| formula | symmetry | case | method | remark | result | experiment |
|---|---|---|---|---|---|---|
| GaSb | P4$_2$/mnm | - | PBEsol | - | volume 30.2 Å^3/atom | - |
| Ni$_3$AuSb$_8$ | R$\bar{3}$ | neutral antisite nickel on the antimony sublattice (next to 3 Ni and 1 Sb), 48-atom cell, from the pure elements | PET-OMat-S (machine-learned potential) | - | formation energy 2.08 eV | - |
| NbV$_2$Sn$_2$S$_{10}$ | P$\bar{3}$m1 | substitutional antimony impurity at the tin site, 1 in 6 | r2SCAN+D3(BJ) | - | unit cell dimension a 3.471 angstrom; c-axis length 28.99 angstrom; doped-site bond distance d$_{avg}$, averaged over the 6 nearest neighbours 2.544 angstrom; volumetric strain based on volume per atom 0.181 % | - |
| hexagonal TaSi$_2$ | - | - | PBEsol | - | volume 14.3 Å^3/atom | volume 14.47 Å³/atom (diffraction) |
| orthorhombic CuGeO$_3$ | Pmma | substitutional bismuth impurity at the germanium site, 25% Bi | AM05 | not the ground state; doubtful: the moment doesn't fit the electron count, so bands are partly filled on this k-mesh | calculated largest energy gap near the Fermi level 0.938 eV; calculated energy separation between the highest filled and lowest empty states 0.000 eV | undoped CuGeO3 (orthorhombic chain germanate, Pmma): band gap 3.5 eV (optical absorption) |
| Sc$_2$CoIn (110) surface | P4/mmm | 4.5 Å film | PBEsol | - | density of states within about 0.2 eV of the Fermi energy 0.889 states/eV per atom; maximum site-projected spin moment 0.000 μB | - |
| Bi$_2$S$_2$Se (100) surface | Immm | 12.2 Å film | HISS | - | ionization energy 5.83 eV | - |
| Ag$_2$S | P2$_1$2$_1$2$_1$ | - | HISS | - | calculated min. direct gap 0.390 eV | Ag2S (α, acanthite, P21/c): band gap 0.9 eV (300 K, direct) |
| MgCd2Se3 | P3m1 | - | r2SCAN | - | volume 28.0 Å^3/atom | - |
| HfCrRuAl | F$\bar{4}$3m | - | r2SCAN | without LO-TO splitting | highest Γ-point phonon frequency 303 cm⁻¹ | - |
| Cs$_3$K$_2$RbS$_6$ | Imm2 | - | PBEsol+D3(BJ) | - | ΔE$_f$ -1.24 eV atom⁻¹ | - |
| Ca2LaNbO6 | Pc | Se substituting for O (site 6 of 6), 1 in 24 | PBEsol | - | energy of substitution 4.01 eV | - |
| LaAsO4 | I41/a | Sn substituting for As, 1 in 4 | r2SCAN | - | unit cell dimension a 5.276 angstrom; c-axis length 11.87 angstrom; doped-site bond distance d$_{avg}$, averaged over the 4 nearest neighbours 1.955 angstrom; volumetric strain based on volume per atom 3.217 % | - |
| Li2CaI4 | C2/m | - | PET-OMat-S (machine-learned potential) | - | volume 37.9 Å^3/atom | - |
| Rh$_7$Pt | Fm$\bar{3}$m | substitutional silver impurity at the platinum site, 1 in 4 | HSE06 | - | energy of substitution 1.43 eV | - |
| Rb$_2$AsOF$_5$ | I4mm | neutral rubidium vacancy defect, 36-atom cell, from the pure elements | vdW-DF2 | doubtful: it includes the strain energy of another functional's geometry | formation energy 5.86 eV | - |